At the MGGAC level, the (001) surface of PdBiSe (P213) (9.6 Å film) shows a density of states within about 0.2 eV of the Fermi level of 0.476 states/eV per atom.
At the DFT (PBEsol) level, CdLi₂Ge (110) (Fm3̄m) (film thickness 4.5 Å) shows a density of states within about 0.2 eV of the Fermi level of 0.303 states/eV per atom.
According to PET-OMat-S (machine-learned potential), a substitutional cadmium impurity at the gallium site (site 4 of 6) in Ga₆N₃P₂As (Pm) (substituted fraction x = 1/12) has a substitution energy of 1.7 eV.
At the HSE06 hybrid DFT level, ordered Hg₀.₄Zn₀.₆S (100) (Imm2) (film thickness 3.9 Å) shows a mean distance to the nearest neighbour of 2.306 Å, a distance between the film's outermost nuclei of 2.382 Å and a shortest distance between two atoms of 2.256 Å.
At the MACE-MPA-0 (machine-learned potential) level, Ta₂HfGe₂ (P4/mbm) shows a bulk modulus of 181 GPa.
According to r²SCAN+rVV10, AlCoRhRu (P3m1) has a formation energy of -0.2 eV/atom.
At the HISS level, the (110) surface of Mo2C (Pbcn) (7.4 Å film) shows a theoretical band gap of 0.0 eV. In experiments on bulk Mo2C (Pbcn), the band gap is 0 eV (a metal, no gap).
According to PET-OMat-S (machine-learned potential), PdFeSb₄ (P2₁/c) has a shear modulus (Hill average) of 25.22 GPa, a Young's modulus (Hill average) of 68.16 GPa, a Poisson's ratio (Hill average) of 0.351, a longitudinal speed of sound in a polycrystal of 3.689 km/s, a transverse speed of sound in a polycrystal of 1.766 km/s and an elastic Debye temperature of 210.3 K.
According to EAM (force field), Ag₂AuPt (010) (C2/m) (film thickness 5.6 Å) has a surface energy of 1.4 J/m2.
At the PET-OMAD-S (machine-learned potential) level, a substitutional tantalum impurity at the niobium site in D022 Pd₃Nb (substituted fraction x = 1/9) shows a substitution energy of -0.2 eV.
At the r²SCAN+SOC level, PdLiH (110) (P4/mmm) (film thickness 3.9 Å) shows a density of states within about 0.2 eV of the Fermi level of 0.112 states/eV per atom.
According to HSE06 hybrid DFT, a (001) film of Sc2ZrN3 (about 10 Å thick ({110} on the underlying cubic axes)) has a density of states within about 0.2 eV of the Fermi level of 0.252 states/eV per atom.
At the DFT (PBEsol) level, a substitutional hafnium impurity at the bismuth site (3-fold site) in TiBi₂CaO₆ (R3) (substituted fraction x = 1/6) (remark: doubtful: two programs disagree under PBEsol) shows a substitution energy of -4.9 eV.
At the HSE06 hybrid DFT level, PtBaTe (112̄0) (P6₃/mmc) (film thickness 4.6 Å) shows an electron affinity of 2.5 eV.
According to r²SCAN+SOC, MoTaTi₂C₃ (P1̄) (remark: doubtful: it includes the strain energy of another functional's geometry) has a formation energy of -0.7 eV/atom.
According to r²SCAN+SOC, InZn₃Ca₂ (Cm) has a density of states within about 0.4 eV of the Fermi level of 0.441 states/eV per atom.
At the DFT-LDA level, a substitutional copper impurity at the calcium site in brownmillerite-type dicalcium aluminate (substituted fraction x = 1/8) (remark: doubtful: it includes the strain energy of another functional's geometry) shows a substitution energy of 6.4 eV.
According to r2SCAN meta-GGA, Se substituting for P (site 2 of 3) in In3Ga4P3As4 (Cm) (1 in 9) (remark: doubtful) has a substitution energy of 0.2 eV.
At the N12 level, FeNb₂ (100) (I4/mmm) (film thickness 6.2 Å) (remark: doubtful: it includes the strain energy of another functional's geometry) shows a surface energy of 2.8 J/m2.
At the EAM (force field) level, the (101) surface of Fe5Co4Pd (P4/m) (10.4 Å film) shows a surface energy of 2.0 J/m2.
According to HSE06 hybrid DFT, Cu₃Pt (100) (I4/mmm) (film thickness 5.6 Å) has a density of states within about 0.2 eV of the Fermi level of 0.249 states/eV per atom.
At the r2SCAN meta-GGA level, Ga₂Pd₂Ba₃ (Immm) shows a density of states within about 0.2 eV of the Fermi level of 0.582 states/eV per atom.
According to HSE06 hybrid DFT, In₄Sr₂O₇N (P1) (near pair) (remark: doubtful) has a theoretical widest gap near the Fermi level of 1.611 eV.
At the DFT-LDA level, AuY (P2₁/m) shows a density of states within about 0.4 eV of the Fermi level of 0.657 states/eV per atom.
At the r²SCAN+D3(BJ) level, a 2D sheet of Nb₂PtS₆ (C2/m) (2 ML) shows a mean distance to the nearest neighbour of 2.397 Å, a height between the outermost atoms of 9.498 Å and a mean spacing of the layers of 5.868 Å.
At the HSEsol level, a 2D sheet of titanium disulfide shows an ionization potential of 6.2 eV.
According to EAM (force field), ordered Zr₁.₇₅Ti₀.₂₅Co (C2/m) (near pair) (remark: doubtful: it relaxed to a cell whose proportions differ from the given one's by over 8%) has an interaction energy of the pair (negative for attraction) of 0.073 eV.
According to HSEsol+SOC, a (100) film of NiAu5 (about 13 Å thick ({100} on the underlying tetragonal axes), with Zn for the outermost Au) has a work function of 4.1 eV.
At the DFT-LDA level, a neutral vacancy on the phosphorus sublattice (site 3 of 7) in AlGa₂In₄P₇ (R3m) (42-atom simulation cell) (remark: doubtful) shows a net spin moment of the cell of 0.495 μB and a largest spin moment on one atom of 0.036 μB.
According to optB88-vdW, Ni substituting for Cu in LiCuIn2S4 (I-4) (1 in 4) has a net spin moment of the cell of 1 μB and a largest spin moment on one atom of 0.821 μB.
At the rMS-RPBEl level, Ni₃Pt₄Mo₂ (C2/m) (remark: doubtful: it includes the strain energy of another functional's geometry) shows a formation energy of -0.3 eV/atom.
At the MACE-MPA-0 (machine-learned potential) level, a substitutional hydrogen impurity at the oxygen site (6-fold site) in Nb₂SrBa₃O₉ (P3̄m1) (substituted fraction x = 1/18) shows a substitution energy of 4.4 eV.